Calculations on Pb4SnSe5 [R-3m] with DFT (r2SCAN) yield a calculated bandgap energy of 0.29 eV.
With HSE06@PBE, we obtain for Mo4SSeTe6 [Pm] a calculated bandgap energy of 0.91 eV.
Calculations on Sn2S3O12 [R-3] (-2% biaxial strain in the (0001) plane) with HSE06@PBE yield a calculated bandgap energy of 4.32 eV.
With PBE+D3(BJ), we obtain for Cd4S3Se [R3m] a calculated bandgap energy of 0.63 eV.
Calculations on MgAlSe2I [P2/m] with B3LYP yield a calculated bandgap energy of 2.39 eV.
With HSE03, we obtain for fluorite PrO2 a calculated bandgap energy of 0.00 eV. When it is measured, the optical gap is 2.0 eV (from O 2p to Pr 4f states, at an unstated temperature, by diffuse reflectance).
Calculations on TaNbB2 [Amm2] (+1% uniaxial strain along [100]) with DFT (PBEsol) yield a calculated bandgap energy of 0.00 eV.
Calculations on 4H-SiC [P63mc] with RPBE+D3 yield a calculated bandgap energy of 2.24 eV. Experiment gives SiC (P63mc) a band gap of 3.26 eV (4H, indirect).
With DFT (PBEsol), we obtain for Na2H6SeSO10 [P1] a calculated bandgap energy of 4.04 eV.
With GW (G₀W₀@PBE), we obtain for cubic PbTiO3 [Pm-3m] (started as Pmmm) a calculated bandgap energy of 2.83 eV.
Calculations on a freestanding sheet of Ta2PdS6 with DFT (PBEsol) yield a calculated bandgap energy of 0.00 eV.
Calculations on Cu2As2O7 [C2/m] with DFT (PBEsol) (remark: not the ground state) yield a calculated bandgap energy of 0.00 eV.
With DFT (PBE), we obtain for ZnSiS3 [R3c] (+2% uniaxial strain along [0001]) a calculated bandgap energy of 0.21 eV.
With HSEsol, we obtain for Zr4CSb4 [I4/mmm] (on the lattice of Zr4CAs4) a calculated bandgap energy of 0.00 eV.
With DFT (PBEsol), we obtain for ZrTaGe2 [Pmm2] (-2.4% uniaxial strain along [010]) a calculated bandgap energy of 0.00 eV.
With GW (G₀W₀@PBEsol), we obtain for BaAl2ZrO6 [P4/mmm] a calculated bandgap energy of 3.13 eV.